Calculated properties

Task: estimate the HSE06 result for MgHg7SSe7 (space group P3m1) (on the lattice of MgCd7SSe7).
Answer: calculated energy band gap 0.16 eV

Task: estimate the DD-r2SCANH result for Ge2N2O (space group Cc, #9).
Answer: calculated energy band gap 5.29 eV

Task: estimate the PBEsol result for GaAl2As3 (space group C2221, #20) (on the lattice of GaAl2P3).
Answer: calculated energy band gap 1.13 eV

Q: What does DD-RSH-CAM give for KNaC2 (space group Pmmn, #59)?
A: The calculated energy band gap is 7.59 eV.

Q: What does TASK give for Be2ZnCdS4 (space group Pc, #7) (on the lattice of Be2ZnCdSe4)?
A: The calculated energy band gap is 3.89 eV.

In the lab, MgZn2O3 (alloy, P63mc) shows a band gap of 3.99 eV (film, optical transmission).
Q: What does B1WC give for MgZn2O3 (space group I4/mmm) (+1.6% biaxial strain in the (001) plane, other dimensions held)?
A: The calculated energy band gap is 2.90 eV.

In experiments on unstrained AlSb (F-43m), the band gap is 1.6 eV (300 K).
Task: estimate the HSEsol result for AlSb (aluminium antimonide) (space group P63/mmc, #194) (-1% biaxial strain in the (0001) plane).
Answer: calculated energy band gap 0.00 eV

Q: What does TPSS give for RbNaO (space group R-3m) (remark: doubtful: it relaxed to a cell whose proportions differ from the given one's by over 8%)?
A: The calculated energy band gap is 0.52 eV.

Task: estimate the PBE0 result for SbScSeSTe (space group Cm, #8).
Answer: calculated energy band gap 1.73 eV

Q: What does HSE06 give for Ti2TaAl3 (space group P-3m1, #164)?
A: The calculated energy band gap is 0.00 eV.

Q: What does r2SCAN-L give for Mg2Cd2STe3 (space group Pmm2, #25)?
A: The calculated energy band gap is 1.47 eV.

Task: estimate the r2SCAN+SOC result for CuPtAl2 (space group Pmmm, #47).
Answer: calculated energy band gap 0.00 eV

Q: What does vdW-DF2 give for CdZn4S3Se2 (space group R3m) (on the lattice of MgZn4S3Se2)?
A: The calculated energy band gap is 0.78 eV.

Q: What does r2SCAN give for PdCuS2 (space group Pmna) (on the lattice of PtCuS2)?
A: The calculated energy band gap is 0.00 eV.

Q: What does r2SCAN give for IrSb (space group P63/mmc) (+3.6% uniaxial strain along [1-100])?
A: The calculated energy band gap is 0.00 eV.

Q: What does HSE06 give for Sc3BiSeTe5 (space group Cm, #8)?
A: The calculated energy band gap is 1.28 eV.

Q: What does LDA give for Ca2HgCuP2 (space group P-6m2, #187)?
A: The calculated energy band gap is 0.00 eV.

Experiment gives GaTe (P63/mmc) a smallest direct gap of 1.45 eV (film, optical transmission).
Q: What does evGW0@r2SCAN give for hexagonal gallium monotelluride (space group P63/mmc, #194)?
A: The calculated energy band gap is 1.39 eV.

Measurements on ZnS0.4Se0.6 (alloy, F-43m) find a band gap of 2.83 eV (film, optical transmittance).
Task: estimate the HSE06 result for Zn5S2Se3 (space group Imm2, #44).
Answer: calculated energy band gap 2.68 eV

Task: estimate the GW (G0W0 from r2SCAN) result for CaGa2P2O7 (space group R32).
Answer: calculated energy band gap 6.24 eV

Task: estimate the HSE06 result for Mg2Si2P3Bi (space group C2, #5).
Answer: calculated energy band gap 1.43 eV

Task: estimate the r2SCAN result for Zr3CoNi2Ga3 (space group P-62m, #189) (on the lattice of Zr3CoNi2Al3).
Answer: calculated energy band gap 0.00 eV

Q: What does PBEsol give for Cu2In2S3O (space group Cm, #8)?
A: The calculated energy band gap is 0.15 eV.

Measurements on Si (Ia-3) at ambient pressure find a band gap of 0.03 eV (far-infrared transmission).
Q: What does PBEsol give for elemental silicon-III (at 8 GPa)?
A: The calculated energy band gap is 0.00 eV.